Calculated properties

[mBJ] O3PbV (P2_1/m), spins alternating (010) planes: calculated Eg^dir = 2.402 eV
[optPBE-vdW] Bi2Sb2Sc2Te9 (Cm), at 1 GPa: calculated Eg^dir = 0.651 eV
[PBEsol0] C11H15CuCl2N2O2 (P1): calculated Eg^dir = 2.210 eV
[hybrid DFT (HSE06)] BaCu2O2 (I4_1/amd), +2% uniaxial strain along [001]: calculated Eg^dir = 2.894 eV, strain-induced change in total energy = 1.844 meV atom⁻¹, uniaxial normal stress (compression negative) = 1.719 GPa
[DFT (LDA)] anatase-type O2Sn (I4_1/amd), on the lattice of ZrO2: calculated Eg^dir = 1.398 eV; vs expt.: unstrained O2Sn (P42/mnm): band gap 3.6 eV (300 K, optical)
[HSE06+D3] C6H12N2O8 (P-1): calculated Eg^dir = 5.494 eV
[sX-LDA] AgAl3Bi2Se2 (P-4m2), at 3 GPa: calculated Eg^dir = 0.193 eV
[DD-RSH-CAM] C5H3I2N (Fmm2), -0.75% uniaxial strain along [100]: calculated Eg^dir = 5.878 eV
[hybrid DFT (HSE06)] Ag2CdGa2S8Zn3 (P1): calculated Eg^dir = 2.699 eV
[hybrid DFT (HSE06)] HgPb5S4Se2 (P-6m2): calculated Eg^dir = 1.750 eV
[hybrid DFT (HSE06)] BiNbO4 (P-1): calculated Eg^dir = 3.822 eV; vs expt.: band gap 3.36 eV (powder, diffuse reflectance)
[evGW0@PBEsol] BaO6SrZn4 (C2/m): calculated Eg^dir = 3.089 eV